Simulation summary

tetragonal AgK2Br7 (space group I4/mmm) | DFT (PBEsol) (remark: doubtful) | hole mass (harmonic mean over directions): 0.211 m_e
tetragonal Al2Ir2FeMnSc2 (space group P-4m2) | DFT (PBEsol) | density: 9.223 g/cm³ | mean distance to the nearest neighbour: 2.633 Å | lattice constant a: 4.309 Å | lattice constant c: 6.198 Å | mean distance from the Sc site to its 8 nearest neighbours: 2.654 Å
Ga4Se3S (space group P63mc), -2.4% uniaxial strain along [1-100] | HSE06+D3(BJ) | computed smallest direct gap: 2.209 eV
orthorhombic GaCoLaSi (space group Cmcm) | MACE-MPA-0 (machine-learned potential) | energy of formation: -0.6 eV per atom
monoclinic YBa2SrTe4 (space group P2/m) | hybrid DFT (HSE06) | elastic Debye temperature: 203.3 K
monoclinic Sn2HgZnCu4Se6Te2 (space group Cm), -1.5% uniaxial strain along [010] | DFT (r2SCAN) | energy relative to the unstrained cell: 1.162 meV/atom | uniaxial stress, positive in tension: -0.951 GPa
tetragonal Au2Pd9Mn (space group P4/mmm) | vdW-DF-cx | density of states within about 0.4 eV of the Fermi level: 1.093 states/eV per atom | spin polarisation near the Fermi level: 4.99 % | largest spin moment on one atom: 3.999 μB
SbNS2Cl6 (space group Immm), at 2 GPa | PET-OMat-S+D3(BJ) (machine-learned potential) | volume: 23 Å³ per atom [experiment: SbNS2Cl6 (Immm) at ambient pressure: volume 26.22 Å³/atom (diffraction)]
tetragonal Hg2Pb3S5 (space group I4/mmm) | TASK | mean electron mass: 0.22 electron masses
Ti2TaIr (space group P4/mmm) | DFT (PBEsol) | energy of formation: -0.5 eV per atom
tetragonal NiPt4CrP (space group P4/mmm) | PET-OMat-S (machine-learned potential) | bulk modulus: 188 GPa
tetragonal GaNi5P (space group P4/mmm) | DFT (LDA) | density of states within about 0.2 eV of the Fermi level: 0.169 states/eV per atom
orthorhombic Zn4SnS3Se2 (space group Imm2) | hybrid DFT (HSE06) | density: 4.479 g/cm³ | mean distance to the nearest neighbour: 2.431 Å | lattice constant a: 3.954 Å | lattice constant b: 4.000 Å | lattice constant c: 29.74 Å | mean distance from the Sn site to its 4 nearest neighbours: 2.834 Å
Ga4Si3GeO14 (space group R-3m) | hybrid DFT (HSE06) | density: 5.574 g/cm³ | mean distance to the nearest neighbour: 1.841 Å | lattice constant a: 6.309 Å | lattice constant c: 17.11 Å | mean distance from the Ga site to its first shell of neighbours: 2.221 Å
orthorhombic PdFeB2 (space group Imma) | DFT (PBEsol) | density of states within about 0.2 eV of the Fermi level: 0.502 states/eV per atom | spin polarisation near the Fermi level: -48.05 % | largest spin moment on one atom: 0.868 μB
hexagonal PtZr3Hf3Sb2 (space group P-62m), +2% biaxial strain in the (0001) plane | DFT (r2SCAN) | lattice constant a: 7.947 Å | lattice constant c: 3.632 Å | density: 10.43 g/cm³ | mean distance to the nearest neighbour: 2.875 Å | shortest distance from Hf to its first shell of neighbours: 2.690 Å | longest distance from Hf to its first shell of neighbours: 2.690 Å
tetragonal Ga2Ni4FeMn (space group P4/mmm) | PBEsol+SOC (remark: doubtful: the result may owe much to the strain of another method's geometry) | density of states within about 0.2 eV of the Fermi level: 0.856 states/eV per atom
tetragonal BiFeCu (space group P4/nmm) | DFT (LDA) (remark: doubtful: it includes the strain energy of another functional's geometry) | energy of formation: 0.3 eV per atom
monoclinic ZrHfMg2N4 (space group P2/m) | HISS+SOC | bulk modulus: 205 GPa
Zr3NbAl2N2 (space group P3m1) | DFT (LDA) | density of states within about 0.2 eV of the Fermi level: 0.474 states/eV per atom
hexagonal Zr5HfN6 (space group P-62m) | DFT (r2SCAN) | bulk modulus: 220 GPa
NaCaSb (space group F-43m) | DFT (r2SCAN) | mean electron mass: 0.54 electron masses
LaYMgAl (space group P4mm) | DFT (r2SCAN) | density of states within about 0.2 eV of the Fermi level: 0.661 states/eV per atom | mean Fermi velocity: 2.662 10⁵ m/s
InGa2TeSe2 (space group P3m1), -1% biaxial strain in the (0001) plane | r2SCAN+D3(BJ) | energy relative to the unstrained cell: 1.912 meV/atom | mean in-plane stress, positive in tension: -1.036 GPa